First-principles data

According to PBE, Ba4BiAs in Cmcm, No. 63 (biaxially strained by +2.25% in the (100) plane) has a cell parameter a of 7.293 Å, a unit-cell edge length b of 19.04 Å, a c of 7.592 Å, a D_calc of 5.250 g cm⁻³, an average distance from each atom to its closest neighbor of 3.551 Å and a minimum first-shell coordination distance d_min of Ba of 3.492 Å.
At the PBEsol level, Pb2HfZrO6 in R3m, No. 160 (ε_[11-20] = +1%, uniaxial) shows a cell parameter a of 5.843 Å, a c of 14.48 Å, a D_calc of 9.018 g cm⁻³, an average distance from each atom to its closest neighbor of 2.108 Å, a minimum first-shell coordination distance d_min of Zr of 2.032 Å and a longest Zr–neighbour distance in the first coordination sphere of 2.176 Å.
According to PBEsol, C15 TaV2 (ε_[111] = -1.6%, uniaxial) has a cell parameter a of 7.047 Å, a D_calc of 10.74 g cm⁻³, an average distance from each atom to its closest neighbor of 2.612 Å, a minimum first-shell coordination distance d_min of Ta of 2.891 Å, a longest Ta–neighbour distance in the first coordination sphere of 3.065 Å and a ⟨ε_⊥⟩ of 0.682 %. Measurements on unstrained TaV2 (Fd-3m) find a = 7.16 Å (diffraction).
According to PBEsol, TiPdGe in P-62m has a cell parameter a of 6.558 Å, a c of 3.685 Å, a D_calc of 8.237 g cm⁻³, an average distance from each atom to its closest neighbor of 2.550 Å, a minimum first-shell coordination distance d_min of Ti of 2.703 Å and a longest Ti–neighbour distance in the first coordination sphere of 3.000 Å. As measured, it has a = 6.603, c = 3.7 Å (293 K, diffraction).
At the PBEsol level, Mg2ZnO3 in P-3m1, No. 164 (biaxially strained by -0.5% in the (11-20) plane) shows a cell parameter a of 2.988 Å, a c of 7.271 Å, a D_calc of 4.766 g cm⁻³, an average distance from each atom to its closest neighbor of 2.096 Å, a minimum first-shell coordination distance d_min of Mg of 2.087 Å and a longest Mg–neighbour distance in the first coordination sphere of 2.111 Å.
At the PBEsol level, TiPtAl2 in Pmc21, No. 26 shows a cell parameter a of 4.484 Å, a unit-cell edge length b of 5.501 Å, a c of 4.892 Å, a D_calc of 8.171 g cm⁻³ and an average distance from each atom to its closest neighbor of 2.663 Å.
At the PBEsol level, Ag3Sb in Pmmn, No. 59 shows a cell parameter a of 4.797 Å, a unit-cell edge length b of 5.913 Å, a c of 5.251 Å, a D_calc of 9.929 g cm⁻³, an average distance from each atom to its closest neighbor of 2.917 Å and a minimum first-shell coordination distance d_min of Sb of 2.957 Å. In experiments on it, a = 4.85, b = 5.99, c = 5.24 Å (diffraction, on the paper's own axes). In experiments on Ag3Sb (dyscrasite, Pmm2), the density is 9.71 g/cm³ (measured specific gravity).
According to PBEsol, Co3NiGe4 in R3, No. 146 (biaxially strained by -1.6% in the (0001) plane) has a cell parameter a of 6.374 Å, a c of 8.071 Å, a D_calc of 9.226 g cm⁻³, an average distance from each atom to its closest neighbor of 2.355 Å, a minimum first-shell coordination distance d_min of Co of 2.347 Å and a longest Co–neighbour distance in the first coordination sphere of 2.845 Å.
According to PBEsol, PdNi3Ge2Si2 in Pm, No. 6 has a cell parameter a of 5.341 Å, a unit-cell edge length b of 3.408 Å, a c of 5.785 Å, a D_calc of 7.631 g cm⁻³, an average distance from each atom to its closest neighbor of 2.327 Å and a lattice angle β of the conventional cell of 90.47 degrees.
At the rVV10 level, Sn2AsBr in Amm2, No. 38 (under 1.5 GPa) shows a cell parameter a of 4.272 Å, a unit-cell edge length b of 4.358 Å, a c of 12.00 Å, a D_calc of 5.833 g cm⁻³, an average distance from each atom to its closest neighbor of 2.860 Å and a minimum first-shell coordination distance d_min of Sn of 2.655 Å.
At the PBE level, GaAlAsSb in R3m, No. 160 (biaxially strained by -0.8% in the (0001) plane) shows a cell parameter a of 4.213 Å, a c of 20.85 Å, a D_calc of 4.562 g cm⁻³, an average distance from each atom to its closest neighbor of 2.537 Å, a minimum first-shell coordination distance d_min of Sb of 2.629 Å and a longest Sb–neighbour distance in the first coordination sphere of 2.684 Å.
According to r2SCAN, ordered In0.75Ga0.25P in Cm, No. 8 has a cell parameter a of 15.18 Å, a unit-cell edge length b of 4.083 Å, a c of 7.080 Å, a D_calc of 4.596 g cm⁻³, an average distance from each atom to its closest neighbor of 2.461 Å and a lattice angle β of the conventional cell of 117.6 degrees.
According to PBEsol, chromium mononitride in I4/mmm, No. 139 has a cell parameter a of 2.884 Å, a c of 4.059 Å, a D_calc of 6.492 g cm⁻³, an average distance from each atom to its closest neighbor of 2.030 Å, a minimum first-shell coordination distance d_min of N of 2.030 Å and a longest N–neighbour distance in the first coordination sphere of 2.039 Å. In the lab, CrN (cubic, Fm-3m) shows a density of 6.14 g/cm³ (theoretical).
At the PBEsol level, AgCuO in Cmme, No. 67 (under 10 GPa) shows a cell parameter a of 5.903 Å, a unit-cell edge length b of 8.249 Å, a c of 3.052 Å, a D_calc of 8.377 g cm⁻³, an average distance from each atom to its closest neighbor of 1.916 Å and a minimum first-shell coordination distance d_min of O of 1.817 Å.
At the PBEsol level, ordered Ga0.8Al0.2As in I-4, No. 82 (biaxially strained by -2.4% in the (001) plane) shows a cell parameter a of 8.780 Å, a c of 5.817 Å, a D_calc of 5.040 g cm⁻³, an average distance from each atom to its closest neighbor of 2.441 Å, a minimum first-shell coordination distance d_min of Ga of 2.444 Å and a longest Ga–neighbour distance in the first coordination sphere of 2.445 Å.
At the PBE+D3(BJ) level, CuSnO2 in P4mm, No. 99 (ε_[001] = +3%, uniaxial) shows a cell parameter a of 3.846 Å, a D_calc of 5.752 g cm⁻³, an average distance from each atom to its closest neighbor of 2.031 Å, a minimum first-shell coordination distance d_min of Cu of 1.957 Å, a longest Cu–neighbour distance in the first coordination sphere of 1.957 Å and a ⟨ε_⊥⟩ of -0.331 %.
According to r2SCAN, Ti4V3N7 in C2/m, No. 12 (ε_[100] = -1%, uniaxial) has a cell parameter a of 9.655 Å, a unit-cell edge length b of 2.957 Å, a c of 8.997 Å, a D_calc of 5.743 g cm⁻³, an average distance from each atom to its closest neighbor of 2.054 Å and a minimum first-shell coordination distance d_min of N of 2.018 Å.
According to LDA, ordered In0.875Ga0.125As in Pm, No. 6 has a cell parameter a of 7.329 Å, a unit-cell edge length b of 4.233 Å, a c of 14.04 Å, a D_calc of 5.702 g cm⁻³, an average distance from each atom to its closest neighbor of 2.566 Å and a lattice angle β of the conventional cell of 100.0 degrees.
According to PBEsol, TiO2 in P6422 has a cell parameter a of 5.713 Å, a c of 6.275 Å, a D_calc of 2.243 g cm⁻³, an average distance from each atom to its closest neighbor of 1.808 Å and a smallest separation between any titanium atom and another atom of 1.808 Å. In the lab, TiO2 (rutile, P42/mnm) shows a density of 4.25 g/cm³ (from X-ray cell).
According to PBEsol, CaCu3Ti4O12 in Im-3 (+0.75% biaxial strain in the (111) plane) has a cell parameter a of 7.391 Å, a D_calc of 5.052 g cm⁻³, an average distance from each atom to its closest neighbor of 1.987 Å, a minimum first-shell coordination distance d_min of Ca of 2.583 Å, a longest Ca–neighbour distance in the first coordination sphere of 2.602 Å and a lattice strain Δd/d_0 of the (111) planes of -0.660 %. As measured, unstrained CaCu3Ti4O12 (cubic double perovskite, Im-3) has a = 7.394 Å (ceramic, X-ray diffraction).
At the PBEsol level, Li3BiS3 in R3c, No. 161 (under 5 GPa) shows a cell parameter a of 10.36 Å, a c of 7.534 Å, a D_calc of 4.638 g cm⁻³, an average distance from each atom to its closest neighbor of 2.424 Å, a minimum first-shell coordination distance d_min of S of 2.396 Å and a longest S–neighbour distance in the first coordination sphere of 2.591 Å.
At the PBEsol level, ordered Hf0.75Ti0.25N in R-3m, No. 166 (biaxially strained by +1% in the (0001) plane) shows a cell parameter a of 3.167 Å, a c of 30.32 Å, a D_calc of 12.09 g cm⁻³, an average distance from each atom to its closest neighbor of 2.215 Å, a minimum first-shell coordination distance d_min of Ti of 2.182 Å and a longest Ti–neighbour distance in the first coordination sphere of 2.182 Å.
At the r2SCAN level, Sr2RuSnO6 in P4/mmm, No. 123 (under 5 GPa) shows a cell parameter a of 5.632 Å, a c of 3.952 Å, a D_calc of 6.503 g cm⁻³ and an average distance from each atom to its closest neighbor of 2.139 Å.
According to r2SCAN, ordered In0.75Al0.25N in Cm, No. 8 has a cell parameter a of 12.61 Å, a unit-cell edge length b of 3.424 Å, a c of 5.955 Å, a D_calc of 6.247 g cm⁻³, an average distance from each atom to its closest neighbor of 2.021 Å and a lattice angle β of the conventional cell of 117.8 degrees.